ilmenite-type magnesium metagermanate (R-3), uniaxially strained by +0.5% along [0001] / DFT (r2SCAN) / calculated smallest direct gap 4.941 eV [experimental value: unstrained MgGeO3 (Pbca): optical gap = 5.68 eV (polycrystal, 295 K, diffuse reflectance)]
potassium diiodoaurate(I) (P6_3/mmc) / DFT (PBEsol) / calculated smallest direct gap 3.047 eV